Crystal & Symmetry & Case & Method & Remark & Result & experiment \\
\hline
ordered InTe$_{0.25}$Se$_{0.5}$S$_{0.25}$ & P3m1 & Al$_{\mathrm{In}}$ (site 2 of 4), 1/16 substitution & HSE06@PBE & - & calculated widest gap near the Fermi level 0.789 eV; calculated gap between filled and empty levels 0.789 eV & - \\
HfSTe & - & S$_{\mathrm{Te}}^{0}$ in a sheet, biaxial strain ε$_{∥}$ = +2%, cell size 36 atoms & PBEsol & - & calculated widest gap near the Fermi level 0.278 eV; calculated gap between filled and empty levels 0.278 eV & - \\
Zn$_{6}$SSe$_{5}$ & P1 & As$_{\mathrm{Se}}$ (site 2 of 5), 1/10 substitution & r2SCAN & - & calculated widest gap near the Fermi level 1.661 eV; calculated gap between filled and empty levels 0.000 eV & - \\
sulvanite copper niobium sulfide & - & V$_{\mathrm{Nb}}^{0}$, 32 atoms/cell & PBEsol0 & - & calculated widest gap near the Fermi level 1.439 eV; calculated gap between filled and empty levels 0.000 eV; net spin moment of the cell 1 μB; largest spin moment on one atom 0.132 μB & - \\
ordered Ge$_{0.5}$Si$_{0.5}$C & P3m1 & - & PBE+D3(BJ) & - & calculated widest gap near the Fermi level 1.705 eV; calculated gap between filled and empty levels 1.705 eV & - \\
Ga2AlAs3 & P3m1 & neutral Ga vacancy (site 1 of 2), 24-atom cell & TPSS & - & calculated widest gap near the Fermi level 0.626 eV; calculated gap between filled and empty levels 0.000 eV & - \\
WMo3Se4Te4 & P3m1 & S substituting for Te (site 1 of 4), 1 in 16 & optB88-vdW & - & calculated widest gap near the Fermi level 0.245 eV; calculated gap between filled and empty levels 0.245 eV & - \\
ordered W$_{0.5}$Mo$_{0.5}$Se$_{2}$ & P$\bar{6}$m2 & V$_{\mathrm{Se}}^{0}$ (next to 3 W), 24 atoms/cell & HSE06@PBE & - & calculated widest gap near the Fermi level 1.082 eV; calculated gap between filled and empty levels 1.082 eV & W0.5Mo0.5Se2 (monolayer, P63/mmc): optical gap 1.57 eV (monolayer, 300 K, photoluminescence) \\
ordered Mo$_{0.75}$W$_{0.25}$S$_{2}$ & Imm2 & V$_{\mathrm{S}}^{0}$ (site 4 of 4), 24 atoms/cell & LDA & - & calculated widest gap near the Fermi level 0.326 eV; calculated gap between filled and empty levels 0.326 eV & - \\
zirconia & P4$_{2}$/nmc & V$_{\mathrm{O}}^{0}$, 24 atoms/cell & PBE & - & calculated widest gap near the Fermi level 2.677 eV; calculated gap between filled and empty levels 1.031 eV & undoped ZrO2 (tetragonal, P42/nmc): band gap 5.8 eV \\
YCaCsTe$_{3}$ & Cmcm & Bi$_{\mathrm{Te}}$ (4-fold site), 1/18 substitution & HSE06 & - & calculated widest gap near the Fermi level 1.103 eV; calculated gap between filled and empty levels 0.872 eV; net spin moment of the cell 1 μB; largest spin moment on one atom 0.512 μB & - \\
NaBiSn2O6 & R3 & - & PBE0@PBE & - & calculated widest gap near the Fermi level 3.793 eV; calculated gap between filled and empty levels 3.793 eV & - \\
ordered MoS$_{0.25}$Se$_{0.25}$Te$_{1.5}$ & Pm & V$_{\mathrm{Te}}^{0}$ (site 4 of 6), 24 atoms/cell & PBE0 & - & calculated widest gap near the Fermi level 1.302 eV; calculated gap between filled and empty levels 1.302 eV & - \\
ordered MgTe$_{0.25}$Se$_{0.75}$ & P$\bar{4}$3m & Bi$_{\mathrm{Se}}$, 1/12 substitution & r2SCAN0 & - & calculated widest gap near the Fermi level 1.593 eV; calculated gap between filled and empty levels 0.000 eV; net spin moment of the cell 1 μB; largest spin moment on one atom 0.494 μB & - \\
α-cristobalite germanium dioxide & - & - & PBE0@PBE & - & calculated widest gap near the Fermi level 5.684 eV; calculated gap between filled and empty levels 5.684 eV & GeO2 (rutile, P42/mnm): band gap 4.68 eV (10 K, optical absorption) \\
ordered Ge$_{0.5}$Si$_{0.5}$O$_{2}$ & P2$_{1}$/c & - & PBE0@PBE & - & calculated widest gap near the Fermi level 5.733 eV; calculated gap between filled and empty levels 5.733 eV & - \\
SnZrBa$_{2}$O$_{6}$ & P4/mmm & V$_{\mathrm{O}}^{0}$ (next to 2 Zr), 30 atoms/cell & SCAN & - & calculated widest gap near the Fermi level 2.992 eV; calculated gap between filled and empty levels 0.051 eV & undoped BaZr0.5Sn0.5O3 (alloy, Pm-3m): band gap 4.2 eV (UV-vis diffuse reflectance at room temperature) \\
Sr3As2O8 & R-3m & neutral O vacancy (3-fold site), 52-atom cell & PBE0+D4 & - & calculated widest gap near the Fermi level 5.596 eV; calculated gap between filled and empty levels 5.596 eV & - \\
AlBN$_{2}$ & Pmc2$_{1}$ & - & RPBE & - & calculated widest gap near the Fermi level 4.235 eV; calculated gap between filled and empty levels 4.235 eV & - \\
ordered Ge$_{0.75}$Si$_{0.25}$O$_{2}$ & C2 & Si$_{\mathrm{Ge}}^{0}$ (site 1 of 2), 24 atoms/cell & HSE06@PBE & - & calculated widest gap near the Fermi level 5.971 eV; calculated gap between filled and empty levels 5.971 eV & - \\
Al5P2As2Sb & Imm2 & - & LDA & - & calculated widest gap near the Fermi level 0.884 eV; calculated gap between filled and empty levels 0.884 eV & - \\
cubic barium stannate & - & - & HSE06@PBE & - & calculated widest gap near the Fermi level 1.997 eV; calculated gap between filled and empty levels 1.997 eV & band gap 3.0 eV (perovskite, approximate) \\
carbon & Fd$\bar{3}$m & P$_{\mathrm{C}}$, 1/32 substitution & SCAN & - & calculated widest gap near the Fermi level 4.035 eV; calculated gap between filled and empty levels 0.000 eV & undoped C (diamond, Fd-3m): band gap 5.47 eV (300 K) \\
Na3OBr & Pm-3m & Te substituting for Br, 1 in 8 & PBE & - & calculated widest gap near the Fermi level 1.852 eV; calculated gap between filled and empty levels 0.000 eV & - \\
ordered Hf$_{0.5}$Zr$_{0.5}$Br$_{4}$ & P2 & - & PBE+D3(BJ) & - & calculated widest gap near the Fermi level 2.779 eV; calculated gap between filled and empty levels 2.779 eV & - \\
Si3H & - & sheet & r2SCAN & - & calculated widest gap near the Fermi level 1.076 eV; calculated gap between filled and empty levels 1.076 eV & - \\
scheelite hafnium germanate & - & Hf$_{\mathrm{Ge}}^{0}$, 24 atoms/cell & PBE & - & calculated widest gap near the Fermi level 4.234 eV; calculated gap between filled and empty levels 4.234 eV & - \\
ScInN2 & R-3m & Ga substituting for In, 1 in 8 & PBE & - & calculated widest gap near the Fermi level 0.885 eV; calculated gap between filled and empty levels 0.885 eV & - \\
ordered In$_{0.25}$Ga$_{0.25}$Al$_{0.5}$N & P$\bar{4}$2m & Si$_{\mathrm{N}}$, 1/16 substitution & PBE0@PBE & doubtful & calculated widest gap near the Fermi level 1.394 eV; calculated gap between filled and empty levels 1.394 eV & - \\
Na2LiGaAs2 & Cmce & Sn substituting for As (site 1 of 2), 1 in 8 & RPBE & doubtful: the moment doesn't fit the electron count, so bands are partly filled on this k-mesh & calculated widest gap near the Fermi level 0.423 eV; calculated gap between filled and empty levels 0.000 eV & - \\
ordered Mg$_{0.5}$Zn$_{0.5}$O & P3m1 & F$_{\mathrm{O}}$ (next to 1 Mg and 3 Zn), with 8.33% fluorine & rSCAN & - & calculated widest gap near the Fermi level 1.726 eV; calculated gap between filled and empty levels 0.000 eV & Mg0.5Zn0.5O (alloy, P63mc): band gap 4.5 eV (film) \\
ordered In$_{0.5}$Ga$_{0.5}$P & P3m1 & V$_{\mathrm{In}}^{0}$, 36 atoms/cell & revPBE & - & calculated widest gap near the Fermi level 0.726 eV; calculated gap between filled and empty levels 0.000 eV & undoped In0.5Ga0.5P (alloy, F-43m): band gap 1.98 eV \\